Task: estimate the rev-vdW-DF2 result for MoRu5 (space group P-62m).
Answer: electronic DOS in a window of about ±0.2 eV centered on the Fermi energy 0.801 states/eV per atom

Q: What does PBEsol+DMFT give for Cu2FeBr4 (space group I-42m)?
A: The largest persistent d-electron local moment in the paramagnet is 3.886 μ_B and the maximum equal-time d-shell moment is 3.903 μ_B.

Q: What does HSE06 give for HfPt2Au (space group I4/mmm)?
A: The lowest zone-center optical phonon frequency (negative if imaginary) is 110.3 cm⁻¹.

Q: What does PBEsol give for CuHg2InSe4 (space group I-42m)?
A: The lowest zone-center optical phonon frequency (negative if imaginary) is 31.81 cm⁻¹.

Task: estimate the optPBE-vdW result for FeRh3Al2 (space group P4/mmm) (+1.5% uniaxial strain along [100]).
Answer: net spin moment 0.7 Bohr magnetons per atom

When NbO2 (I41/a) at ambient pressure is measured, the volume is 11.72 Å³/atom (diffraction).
Q: What does OFR2 give for rutile NbO2 (space group P42/mnm) (at 2.5 GPa)?
A: The V/N is 12 Å^3/atom.

Task: estimate the r2SCAN result for WSi (space group P213) (on the lattice of CrSi).
Answer: lowest zone-center optical phonon frequency (negative if imaginary) 141.6 cm⁻¹

Task: estimate the r2SCAN result for HfTi2PtAu2Al3 (space group Amm2).
Answer: enthalpy of formation -0.7 eV atom⁻¹

Task: estimate the PET-OMat-S (machine-learned potential) result for MgSn5 (space group Cmmm).
Answer: arithmetic mean of the Voigt and Reuss shear moduli 7.30 GPa, isotropic Young's modulus in the Voigt–Reuss–Hill (VRH) scheme 20.71 GPa, polycrystalline Poisson's ratio ν (Hill average) 0.419, longitudinal sound velocity v_l (polycrystalline) 2.856 km/s, v_t (polycrystal) 1.068 km/s and θ_D from the mean sound velocity 120.7 K

Task: estimate the HSE06 result for zinc molybdenum oxide (space group I41/a) (at 4 GPa).
Answer: lowest zone-center optical phonon frequency (negative if imaginary) -41.78 cm⁻¹

Q: What does SevenNet-0 (machine-learned potential) give for CuAl2Se3Cl (space group Cm)?
A: The arithmetic mean of the Voigt and Reuss shear moduli is 16.62 GPa, the isotropic Young's modulus in the Voigt–Reuss–Hill (VRH) scheme is 42.52 GPa, the polycrystalline Poisson's ratio ν (Hill average) is 0.280, the longitudinal sound velocity v_l (polycrystalline) is 3.811 km/s, the v_t (polycrystal) is 2.108 km/s and the θ_D from the mean sound velocity is 240.0 K.

Q: What does GW (G0W0 from HSE06) give for Na6OTe2 (space group Fm-3m)?
A: The calculated E_g^dir is 2.158 eV.

Q: What does r2SCAN+D3(BJ) give for CsZnCdBO3Cl2 (space group R3)?
A: The enthalpy of formation is -2.0 eV atom⁻¹.

Task: estimate the mBEEF result for ScRhZn3Cd (space group R3m) (remark: doubtful: the cell and its end members may not have kept one structure).
Answer: enthalpy of mixing ΔH_mix from the F-43m end members ScRhZn4 and ScRhCd4 34.86 meV per atom

Q: What does r2SCAN give for WCuNi2 (space group I-4m2) (on the lattice of WPtNi2)?
A: The electronic DOS in a window of about ±0.2 eV centered on the Fermi energy is 0.883 states/eV per atom, the avg. Fermi velocity v_F is 2.251 10⁵ m/s and the maximum site-projected spin moment is 0.000 μ_B.

Q: What does SevenNet-l3i5 (machine-learned potential) give for lutetium digermanate (space group C2/m)?
A: The lowest zone-center optical phonon frequency (negative if imaginary) is -36.00 cm⁻¹.

Task: estimate the HSE06 result for In6P5N (space group C222).
Answer: calculated band gap 0.8 eV

Task: estimate the WC result for CaHfO3 (space group R-3) (remark: doubtful: it includes the strain energy of another functional's geometry).
Answer: energy relative to the Imma phase 3.59 meV per atom

Q: What does PBEsol give for L12 PtPd3?
A: The V/N is 15 Å^3/atom.

Task: estimate the PBEsol result for LiSr2CuSb2 (space group P-6m2).
Answer: enthalpy of formation -0.8 eV atom⁻¹

Q: What does SG4 give for MgZrIrTl (space group F-43m)?
A: The lowest zone-center optical phonon frequency (negative if imaginary) is 119.3 cm⁻¹ and the signed birefringence (n_ε − n_ω) is 0.000.

Q: What does PBEsol give for IrCu2 (space group Immm)?
A: The ρ(300 K) is 7 μΩ·cm.

Q: What does PBEsol give for W2Ge3 (space group I4/mmm) (remark: without LO-TO splitting)?
A: The highest-frequency Γ mode without LO–TO splitting is 230 cm⁻¹.

Q: What does rSCAN give for ZrCoPtZn (space group F-43m)?
A: The electronic DOS in a window of about ±0.2 eV centered on the Fermi energy is 0.328 states/eV per atom, the avg. Fermi velocity v_F is 5.043 10⁵ m/s, the spin polarisation of the electronic states near the Fermi level is 73.21 % and the maximum site-projected spin moment is 1.435 μ_B.

Q: What does Stillinger-Weber (force field) give for Cd2Zn2STeSe2 (space group Amm2)?
A: The K_0 is 64 GPa.

Q: What does HSE06 give for CuSnF6 (space group P-1) (-4.5% uniaxial strain along [010], other dimensions held)?
A: The lowest zone-center optical phonon frequency (negative if imaginary) is 95.38 cm⁻¹.

Task: estimate the r2SCAN+SOC result for Sr6SSe3Te2 (space group C2/m).
Answer: enthalpy of formation -2.3 eV atom⁻¹

Q: What does PET-OMat-S (machine-learned potential) give for NiIrCo2 (space group F222)?
A: The highest zone-center phonon frequency of the computed cell is 249.7 cm⁻¹ and the enthalpy of mixing ΔH_mix from the I41/amd end members IrCo and NiCo is 27.78 meV per atom.

Task: estimate the r2SCAN result for MgCdInBi (space group Pmmm) (-2.4% uniaxial strain along [001], other dimensions held).
Answer: average nearest-neighbor distance 3.104 Å, d_min(Cd–first shell) 3.104 Å and largest Cd–ligand distance in the first coordination shell 3.401 Å

Q: What does DD-r2SCANH give for In2AlGaP3As (space group Cm) (+1% biaxial strain in the (010) plane)?
A: The calculated E_g^dir is 1.772 eV.

Task: estimate the r2SCAN result for SrAg2Au2 (space group I4/mmm).
Answer: V/N 23 Å^3/atom

Q: What does HSE06 give for β-bismuth tetratitanate (+2% biaxial strain in the (001) plane, other dimensions held) (remark: without LO-TO splitting)?
A: The highest-frequency Γ mode without LO–TO splitting is 894 cm⁻¹.